Computed values

cubic Cs₂NaMoF₆ in No. 225 by r²SCAN+U, fully quasi-harmonic -> average linear thermal expansion coefficient at 300 K from r2SCAN+U in the full quasi-harmonic approximation 35.3 ppm/°C
tetragonal RaAl₂Te₄ in No. 97 by r²SCAN+rVV10 -> cell volume per atom 36.6 Å³/atom
TiMo4As4 in Cm by r2SCAN -> cell volume per atom 17.1 Å³/atom
rhombohedral La₂GeI₂ in No. 166 by DD-RSH-CAM with spin-orbit coupling -> calculated minimum direct energy gap less the fundamental gap with the dielectric-dependent range-separated hybrid DD-RSH-CAM 0.15 eV
rhombohedral Mn₂TiTcO₆ in No. 146 by r²SCAN+U -> net spin moment 0.70 μB per atom
Cs2PdBr2Cl3 in Immm by HSEsol -> E_f -1.36 eV per atom
α-zinc metaphosphate by r²SCAN+rVV10 -> cell volume per atom 11.2 Å³/atom; vs measured: volume = 11.31 Å³/atom (diffraction)
trigonal NaCu₃S₃ in No. 156, spin polarisation off by r2SCAN -> E_f -0.47 eV per atom